Computed values

Task: estimate the OFR2 result for B2 cobalt monoaluminide.
Answer: bulk modulus 198 GPa
As measured, it has a bulk modulus of 162 GPa.

Q: What does hybrid DFT (HSE06) give for YLF (lithium yttrium tetrafluoride)?
A: The bulk modulus is 84 GPa.
When it is measured, the bulk modulus is 80 GPa (equation-of-state fit to experimental data).